First-principles data

PtAu2Ga2Sn2 (space group C2/m, no. 12) by DFT-r2SCAN → E_f -0.2 eV/atom
Cu6AuZn2 (space group C2/m, no. 12) by DFT-r2SCAN → G 41.6 GPa, Young's modulus 114 GPa, ν 0.37, volumetric mass density 10.4 g/cc, bulk modulus 149 GPa, universal anisotropy 2.5
YIr3P2 (space group C2/m, no. 12) by DFT-r2SCAN → L* value 74, CIE a* -2, b* (CIELAB color) 0.00, C* 2
Ni5GeO4(BO3)2 (space group Pmc21, no. 26) by r²SCAN+U → B 2p PDOS per atom integrated over occupied states 1.0, VBM-referenced center of mass of the occupied B 2p partial DOS -6.96 eV, O 2p PDOS per atom integrated over occupied states 5.1, VBM-referenced center of mass of the occupied O 2p partial DOS -5.15 eV
paracostibite cobalt sulfoantimonide by DFT-r2SCAN → ratio of bulk to shear moduli (K/G) 1.33, longitudinal speed of sound 5.77 km/s, transverse sound velocity 3.53 km/s, average sound velocity 3.90 km/s, Debye temperature 453 K, minimum phonon thermal conductivity 1.1 W/m-K; vs lab value: Debye temperature = 426 K (orthorhombic Pbca, single crystal, calorimetric, heat capacity); CoSbS (phase not stated): longitudinal speed of sound = 5878 m/s (ultrasonic), transverse speed of sound = 3542 m/s (ultrasonic)
Zr6RuTe2 (space group P-62m, no. 189) by DFT-r2SCAN → DOS at E_F 0.67 per eV per atom
KTlCdCl6 (space group P312, no. 149) by r²SCAN+rVV10 shifted to the HSE06 gap → long-wavelength refractive index 1.79, high-frequency relative permittivity 3.19, refractive index n (λ = 589 nm) 1.83, Δn (long-wavelength limit) 0.017, 589 nm birefringence 0.021, Abbe number (ν_d) 23
W3Fe3C (space group Fd-3m, no. 227) by r²SCAN+SOC → spin-only magnetisation 1.02 T
In2NCl2 (space group C2/m, no. 12) by r²SCAN+rVV10 → E_f -0.8 eV/atom
Sc3ZrPt2 (space group Pmc21, no. 26) by DFT-r2SCAN → volume 20 Å³/atom
Cs3Cr2SnCl9 (space group C2, no. 5) by r²SCAN+U+rVV10 → V_zz(Cr) -4.83 ×10²¹ V/m², quadrupole asymmetry parameter for chromium 0.46, magnitude of the Cr quadrupole coupling constant 17.5 MHz, highest Cr NQR frequency 9.07 MHz, V_zz(Sn) 6.70 ×10²¹ V/m², quadrupole asymmetry parameter for tin 0.92
Tl2AgF8 (space group C2/m, no. 12) by DFT-r2SCAN → electron effective mass 2.30 mₑ